Compound, Symmetry, System, Method, Remark, Result, experiment
PdInSn, Amm2, -, DFT (PBEsol), -, density ρ 9.070 g/cc; average nearest-neighbor distance 2.835 Å; unit-cell parameter a 3.114 Å; b 3.247 Å; c 12.31 Å; mean Pd-site bond distance (CN = 12) 2.951 Å, -
HfSn3Se6S2, -, "sheet, +0.75% biaxial strain in its plane", DFT (PBEsol), -, theoretical lowest direct band-gap energy E_dir 0.273 eV, -
InGa3TeSe3, P3m1, +3% uniaxial strain along [11-20], PBE+D3(BJ), -, lowest zone-center optical phonon frequency (negative if imaginary) 16.76 1/cm, -
monoclinic HfO2, P21/c, +2.4% biaxial strain in the (001) plane, MACE-MPA-0 (machine-learned potential), -, energy difference ΔE with respect to the unstrained lattice 15.91 meV atom⁻¹; average in-plane stress (tensile positive) 8.792 GPa, -
Pb2GeSn, P3m1, -, PET-MAD-S 1.6 (machine-learned potential), -, elastic constant C44 13.29 GPa, -
ordered PbZr0.5Ti0.5O3, I4mm, +0.8% uniaxial strain along [001], DFT (PBEsol), -, energy difference ΔE with respect to the unstrained lattice 0.135 meV atom⁻¹; σ_uniaxial (tensile > 0) 0.608 GPa, -
ordered W0.75Mo0.25O3, P4/mmm, -, DFT (PBEsol), -, theoretical lowest direct band-gap energy E_dir 0.247 eV, -
ordered PbS0.5Se0.5, Imma, -, DFT (PBE), doubtful: the gap is so narrow that the bands may be inverted, hole conductivity effective mass (directional harmonic mean) 0.092 m_e, -
Hf2ScNaO6, I-42m, at 16 GPa, optB88-vdW, -, hole conductivity effective mass (directional harmonic mean) 1.228 m_e, -
alpha-Si3N4, -, -0.8% uniaxial strain along [11-20], GFN1-xTB (tight binding), -, average volume per atom 11.4 Å³ per atom, unstrained Si3N4 (P31c): volume 10.49 Å³/atom (diffraction)
rutile (TiO2), -, +1.5% biaxial strain in the (001) plane, GFN1-xTB (tight binding), -, theoretical electronic band gap 1.53 eV, "unstrained TiO2 (rutile, P42/mnm): band gap 3.1 eV (bulk)"
PtNi2, Immm, -, DFT (PBEsol), -, total magnetic moment per atom 0.56 μB/atom, -
NbSiC2, P3m1, P3m1 order with 25% unlike pairs, DFT (PBEsol), -, average volume per atom 12.1 Å³ per atom, -
OsMnMoZr, I-4m2, -, DFT (PBE), -, formation energy -0.05 eV/atom, -
211 MAX phase AlZr2C, -, -2% biaxial strain in the (0001) plane, r2SCAN meta-GGA, -, mean density of states in a window of roughly ±0.2 eV centred on EF 0.323 states/eV per atom; energy difference ΔE with respect to the unstrained lattice 13.62 meV atom⁻¹; average in-plane stress (tensile positive) -6.450 GPa, -
ordered Ti0.5Zr0.5C, P4/mmm, -, DFT (PBEsol), -, ΘD (elastic) 792.0 K, -